Formula & Symmetry & Case & Functional & Remark & Result & experimental value \\
\hline
In$_{2}$GaSb$_{3}$ & Imm2 & - & PET-MAD-S 1.6 (machine-learned potential) & - & volume 33 Å³ per atom & - \\
GeSi2 & I-4m2 & - & GFN1-xTB (tight binding) & without LO-TO splitting & highest zone-center phonon frequency 433 cm⁻¹ & - \\
Sn3Si5 & Cmm2 & -2% uniaxial strain along [100] & HSE & - & calculated band gap 0.2 eV & - \\
CaZn$_{2}$ & P6$_{3}$/mmc & - & PET-OMat-S (machine-learned potential) & - & formation energy -0.3 eV per atom & CaZn2 (Imma): formation enthalpy = -22.5 kcal/mol, or -0.325 eV/atom (298 K) \\
Zr$_{2}$VSe$_{6}$ & - & sheet & DFT-LDA & - & net magnetic moment 0.1 μB per atom & - \\
Ru$_{2}$B$_{3}$ & P6$_{3}$/mmc & +0.5% equibiaxial strain in (0001) & PET-MAD-S 1.6 (machine-learned potential) & - & lowest optical phonon at the zone centre (negative if imaginary) 106.5 cm⁻¹ & - \\
wurtzite BP & P63mc & - & GFN1-xTB (tight binding) & - & volume 12 Å³ per atom & BP (F-43m): volume = 11.68 Å³/atom (diffraction) \\
GaAlO$_{3}$ & R$\bar{3}$ & +0.75% equibiaxial strain in (0001) & GGA-PBEsol & - & calculated smallest direct gap 3.599 eV & GaAlO3 (alloy, R-3c): band gap = 6.45 eV (film, XPS energy-loss onset) \\
GeSb2STe3 & - & sheet, +3% uniaxial strain in its plane, at right angles to a shortest lattice vector & GGA-PBEsol & - & energy relative to the unstrained cell 4.358 meV/atom; uniaxial stress, positive in tension 2.338 N/m & - \\
AgIn & C2/m & under biaxial strain of +3% in the (001) plane, other dimensions fixed & GGA-PBEsol & without LO-TO splitting & highest zone-center phonon frequency 144 cm⁻¹ & - \\
BiSbN$_{2}$Cl$_{2}$ & Cmmm & under an applied pressure of 4.5 GPa & PET-OMat-S (machine-learned potential) & - & volume 19 Å³ per atom & - \\
ZrO2 & P42/nmc & at 6 GPa & PET-OMAD-S (machine-learned potential) & - & volume 11 Å³ per atom & ZrO2 (P42/nmc) at ambient pressure: volume = 11.16 Å³/atom (diffraction) \\
HfNiGe$_{2}$Si$_{2}$ & C2 & - & r²SCAN & doubtful: it includes the strain energy of another functional's geometry & formation energy 0.0 eV per atom & - \\
RuNiCu$_{2}$ & Pmm2 & - & MACE-MPA-0 (machine-learned potential) & - & formation energy 0.2 eV per atom & - \\
ilmenite-type MnGeO$_{3}$ & - & under an applied pressure of 20 GPa & LAK & - & mean electron effective mass 0.36 electron masses & - \\
SnReS$_{2}$Se$_{2}$ & Cm & - & DFT-LDA & - & density of states within about 0.2 eV of the Fermi level 0.678 states/eV per atom; spin polarisation near the Fermi level 7.63 %; largest spin moment on one atom 0.591 μB & - \\
Li$_{3}$Hg & Fm$\bar{3}$m & +1.6% equibiaxial strain in (110) & revPBE+D3(BJ) & - & density of states within about 0.2 eV of the Fermi level 0.415 states/eV per atom; mean Fermi velocity 7.934 10⁵ m/s & - \\
BiVTe$_{4}$ & C2/m & - & r²SCAN & - & net magnetic moment 0.3 μB per atom & - \\
CuBiSCl$_{2}$ & Cmcm & +2% strain along the [100] axis, no transverse cell relaxation & PBE+D3(BJ) & - & mean electron effective mass 0.41 electron masses & - \\
CaFe2Si4O12 & C2 & - & MACE-MPA-0 (machine-learned potential) & not the ground state & volume 12 Å³ per atom & - \\
ordered Sn$_{0.25}$Si$_{0.75}$O$_{2}$ & Pmm2 & - & GGA-PBE & - & volume 9 Å³ per atom & - \\
ZrTe$_{2}$ & P$\bar{3}$m1 & - & PBE+D3(BJ) & - & elastic constant C13 16.03 GPa; elastic constant C33 62.69 GPa; elastic constant C44 24.68 GPa; Poisson's ratio (Hill average) 0.197 & - \\
TaMo3S8 & Imm2 & -2.25% biaxial strain in the (010) plane & r²SCAN+D3(BJ) & - & density of states within about 0.4 eV of the Fermi level 0.260 states/eV per atom; energy relative to the unstrained cell 17.38 meV/atom; mean in-plane stress, positive in tension -6.843 GPa & - \\
Ba$_{2}$BiTaO$_{6}$ & Pmm2 & - & HSE06@PBE & - & calculated smallest direct gap 3.379 eV & Ba2BiTaO6 (R-3): band gap = 3.2 eV (film, 40 nm, optical absorption) \\
ordered W$_{0.5}$Mo$_{0.5}$O$_{2}$ & P$\bar{6}$m2 & - & r²SCAN+rVV10 & without LO-TO splitting & highest zone-center phonon frequency 749 cm⁻¹ & - \\
Ti$_{2}$PtCo & P4/mmm & - & GGA-PBEsol & - & formation energy -0.6 eV per atom & - \\
In2Si2O7 & C2/m & +0.75% biaxial strain in the (100) plane & PBE+D3(BJ) & - & mean electron effective mass 0.34 electron masses & - \\
InSbSe$_{3}$ & - & sheet & GGA-PBE & - & mean distance to the nearest neighbour 2.788 Å; height between the outermost atoms 6.597 Å; lattice constant a 4.046 Å; mean distance from the In site to its 6 nearest neighbours 2.829 Å & - \\
Hf$_{2}$N$_{2}$O & P$\bar{3}$m1 & - & TPSS & - & volume 12 Å³ per atom & - \\
AlB$_{4}$N$_{5}$ & R3m & +2% equibiaxial strain in (10$\bar{1}$0) & GGA-PBEsol & - & lattice constant c 33.55 Å; density 3.341 g/cm³; mean distance to the nearest neighbour 1.591 Å; shortest distance from N to its first shell of neighbours 1.550 Å; longest distance from N to its first shell of neighbours 1.652 Å; strain normal to the (10-10) plane -0.683 % & - \\
RhCo & P$\bar{6}$m2 & +1% equibiaxial strain in (0001) & rev-vdW-DF2 & - & volume 13 Å³ per atom & - \\
rhombohedral graphite (C) & R$\bar{3}$m & +1% equibiaxial strain in (0001) & GFN1-xTB (tight binding) & - & volume 9 Å³ per atom & unstrained C (R-3m): volume = 8.74 Å³/atom (diffraction) \\